## monoclinic ordered Ge₁.₅Si₁.₅N₄ (#5)
GLLB-SC results
electron effective mass: 0.36 m_0

## tetragonal Rh₅Co (#123)
MS1 results
remark: doubtful: it includes the strain energy of another functional's geometry
E_f: 0.02 eV/atom

## cubic LuRu (#221)
DFT (LDA) results
calculated VBM–CBM gap: 0.00 eV

## rhombohedral CsRb₂Ag₃BiSb (#160)
DFT (PBEsol) results
E_f: -0.28 eV/atom

## Zr3O (P6322), +1.5% biaxial strain in the (11-20) plane
PET-MAD-S 1.6 (machine-learned potential) results
atomic volume: 18.3 A^3/atom
experiment: unstrained Zr3O (R-3c): volume 17.83 Å³/atom (diffraction)

## trigonal Zn₃SiO₂F₆ (#164)
SevenNet-l3i5+D3(BJ) (machine-learned potential) results
stiffness matrix element C44: 25.06 GPa
Poisson's ratio ν_H in the Hill approximation: 0.287

## triclinic MgCdZn₄S₂Se₄ (#1)
DFT (PBEsol) results
calculated VBM–CBM gap: 1.36 eV

## monoclinic C₄H₃FeO₄P (#9)
rVV10 results
remark: doubtful
hole eff. mass (directional harmonic avg.): 8.050 m_0